We ran GGA-PBE on Hg6PAs (P-6m2) and found that its DOS within ~0.2 eV of E_F is 0.422 states/eV per atom.

When Hf4Sn2SiGeO16 (P-4m2) is calculated with TPSS, the calculated band-gap energy is 3.39 eV.

We ran DFT-LDA on HfZr4CN4 (R-3m) (biaxially strained by +2% in the (11-20) plane) and found that its calculated band-gap energy is 0.00 eV.

When NbWS4 (Cm) (-4.5% strain along the [010] axis, no transverse cell relaxation) is calculated with r2SCAN+D3(BJ), the avg. NN distance r_NN is 2.405 Å, the min. S–1NN distance is 2.394 Å and the maximum first-shell S–neighbour separation r_max is 2.470 Å.

When ScBi2FeO6 (R3) is calculated with SevenNet-l3i5 (machine-learned potential) (remark: without LO-TO splitting), the ω_max(Γ) is 613 cm^-1.

In the lab, CuAlO2 (rhombohedral delafossite, R-3m) shows a highest zone-centre phonon of 767.2 cm⁻¹ (Raman spectroscopy). When cuprous aluminate (I-42d) is calculated with SevenNet-l3i5 (machine-learned potential) (remark: without LO-TO splitting), the ω_max(Γ) is 718 cm^-1.

We ran GGA-PBEsol on NaTiO3 (P4mm) (remark: without LO-TO splitting) and found that its ω_max(Γ) is 772 cm^-1.

When In5As3Sb2 (C2) is calculated with PBE+D3 (remark: doubtful: it includes the strain energy of another functional's geometry), the formation enthalpy is -0.19 eV atom⁻¹.